Calculated properties

LiErO2 in P21/c by r²SCAN → static dielectric constant 13.1
cubic K2SiF6 in Fm-3m by r²SCAN → static dielectric constant 5.0
YbNbO4 in C2/c by r²SCAN and HSE06 → static dielectric constant 19.2
monoclinic GaTe in C2/m, #12 by r²SCAN and r²SCAN+rVV10 → static dielectric constant 10.7; vs measured: static permittivity = 10.6 (in the basal plane)
AuGaCr4S8 in F-43m by r²SCAN and PBEsol+U → static dielectric constant 14.1
Ca$_{2}$YWO$_{6}$ in P2$_{1}$/c, #14 by r²SCAN+U and HSE06 → static dielectric constant 25.7
CaMoF6 in R-3 by r²SCAN+U and HSE06 → static dielectric constant 5.4
pre-perovskite PbTiO$_{3}$ by r²SCAN → static dielectric constant 45.1; vs measured: PbTiO3 (P4mm): static permittivity = 200 (ceramic, approximate)
Ba$_{4}$BiInO$_{8}$ in Cmmm, #65 by r²SCAN (remark: has imaginary modes) → static dielectric constant 23.7
BaAgP$_{3}$O$_{9}$ in P2$_{1}$2$_{1}$2$_{1}$, #19 by r²SCAN → static dielectric constant 6.8
MgNiSiO$_{4}$ olivine by r²SCAN+U and HSE06 → static dielectric constant 7.0; vs measured: static permittivity = 6.61 (olivine, ceramic, microwave frequency, 91.1% dense, Hakki-Coleman resonator)
BeSO4 in I-4 by r²SCAN → static dielectric constant 4.3
farringtonite (Mg$_{3}$(PO$_{4}$)$_{2}$) by r²SCAN → static dielectric constant 5.2; vs measured: static permittivity = 5.9 (polycrystal, 96.51% dense, dielectric measurement at 1 MHz)
MnTiSb2O8 in Cmmm by r²SCAN+U and HSE06 → static dielectric constant 19.0
Mg$_{2}$TiO$_{4}$ in P4$_{1}$22, #91 by r²SCAN → static dielectric constant 14.9; vs measured: Mg2TiO4 (Fd-3m): static permittivity = 16 (ceramic)
MgVO$_{3}$ in Cmcm, #63 by r²SCAN+U and HSE06 → static dielectric constant 6.0
BiInS$_{3}$ in Pnma, #62 by r²SCAN and r²SCAN+rVV10 → static dielectric constant 28.2
Ag$_{3}$AsSe$_{4}$ in Pmn2$_{1}$, #31 by r²SCAN and r²SCAN+rVV10 → static dielectric constant 13.1
VOF$_{2}$ in P1, #1 by r²SCAN+U and HSE06 → static dielectric constant 9.3
InAlSb$_{2}$ in I$\bar{4}$2d, #122 by r²SCAN and r²SCAN+rVV10 → static dielectric constant 13.7
beta-Na$_{2}$S$_{2}$ by r²SCAN → static dielectric constant 7.0
TiFeRhAl in F$\bar{4}$3m, #216 by r²SCAN → static dielectric constant 54.0
SrNiP$_{2}$O$_{7}$ in P2$_{1}$/c, #14 by r²SCAN+U and HSE06 → static dielectric constant 7.0
Ag$_{3}$RhF$_{6}$ in C2/m, #12 by r²SCAN → static dielectric constant 8.8
Na2Ca2(CO3)3 in Amm2 by r²SCAN → static dielectric constant 7.0
Ba4SrSn5O15 in P4/mmm by r²SCAN → static dielectric constant 22.4
grumiplucite (Bi$_{2}$HgS$_{4}$) in C2/m, #12 by r²SCAN and r²SCAN+rVV10 → static dielectric constant 44.9
ZnTe in F-43m by r²SCAN and r²SCAN+rVV10 → static dielectric constant 10.3; vs measured: static permittivity = 10.1 (300 K)
Bi$_{2}$MgHfO$_{6}$ in R3, #146 by r²SCAN → static dielectric constant 35.6
MgCd$_{4}$O$_{5}$ in I$\bar{4}$, #82 by r²SCAN → static dielectric constant 9.9
Zn$_{2}$FeCr$_{3}$O$_{8}$ in R$\bar{3}$m, #166 by r²SCAN+U and HSE06 → static dielectric constant 10.5
KFe3(SeO4)2(OH)6 in R-3m by r²SCAN+U and HSE06 → static dielectric constant 8.2